Calculated properties

At the GW (G₀W₀@PBE) level, Na2TaNbO6 (R3) shows a theoretical bandgap of 4.07 eV.

At the LDA level, HfZr4O10 (R-3m) shows a theoretical bandgap of 3.24 eV.

At the GLLB-SC level, a 2D form of Bi4SSe3Te2 shows a theoretical bandgap of 1.59 eV.

At the HSE06 level, monoclinic HfO2 (P21/c) (-4.5% biaxial strain in the (010) plane) shows a theoretical bandgap of 5.62 eV. In the lab, unstrained HfO2 (P21/c) shows a band gap of 5.9 eV.

At the HSE06@PBE level, trigonal HfSiC2 (P3m1, No. 156) (ordered P3m1 structure with 38% unlike-atom pairs) shows a theoretical bandgap of 1.43 eV.

At the r2SCAN+D3(BJ) level, hexagonal TiMoS4 (P-6m2, No. 187) (ε_biax = +3% in the (0001) plane, all other strains zero) shows a theoretical bandgap of 0.00 eV.

At the GW (G₀W₀@PBE) level, hexagonal WMoS2Se2 (P-6m2, No. 187) (uniaxial strain ∥ [1-100]: +2%, transverse dimensions constant) (remark: doubtful) shows a theoretical bandgap of 1.13 eV. As measured, WMoS2Se2 (alloy, P63/mmc) has an optical gap of 1.74 eV (nanostructure, UV-Vis absorbance).

According to r2SCAN+D3(BJ), rhombohedral GaBP2 (R3m, No. 160) has a theoretical bandgap of 0.71 eV.